Computed values

Pt₃Co (space group #12), (001)-plane biaxial strain: +1.2% by HSE12s => net moment 0.89 μB per atom [expt.: unstrained Co0.25Pt0.75 (Pm-3m): saturation moment per atom = 0.61 μB]
AlB₄N₅ (space group #82) by PET-MAD-S 1.6 (machine-learned potential) => energy of formation -1.24 eV per atom
MgSeO₄ (space group #31) by MN12-L => mean electron mass 0.46 electron masses
AuMgCsSe₂ (space group #13) by SevenNet-l3i5 (machine-learned potential) => lowest optical phonon at the zone centre (negative if imaginary) 17.56 cm⁻¹
ordered TiPdGe₀.₅Si₀.₅ (space group #160) by r2SCAN+rVV10 => energy of formation -0.69 eV per atom
Ni₃Na₂ (space group #12) by DFT (PBEsol) => volume 16.7 Å³ per atom
Ga₄GeO₄ (space group #82) by r2SCAN+D3(BJ)-ATM => mean electron mass 0.16 electron masses
AuKRbAs (space group #11) by r2SCAN+D3(BJ)-ATM => mean electron mass 0.32 electron masses
Al₃Ru₂ (space group #139), uniaxial [100] strain of -1% by r2SCAN+rVV10+SOC => volume 13.4 Å³ per atom
TlRh₂CaSi (space group #107), at a pressure of 5 GPa by DFT (PBEsol) => volume 18.2 Å³ per atom
HgInF₃ (space group #221) by vdW-DF-cx => volume 18.3 Å³ per atom
LaO2 (space group Immm) by DFT (PBEsol) (remark: without LO-TO splitting) => top optical phonon 885 cm⁻¹
ordered Cs₀.₅Na₀.₅InO (space group #8) by DFT (PBEsol) => energy of formation -1.04 eV per atom
VNbCuO₆ (space group #1) by PBEsol+DMFT => largest lasting moment of a d shell in the paramagnet 0.788 μB, largest instantaneous moment of a d shell 1.449 μB
Hf₄N (space group #221), uniaxial [001] strain of -0.75% by SCAN+rVV10 => volume 17.5 Å³ per atom
In₄RbI₅ (space group #87) by hybrid DFT (HSE06) => theoretical smallest direct gap 2.409 eV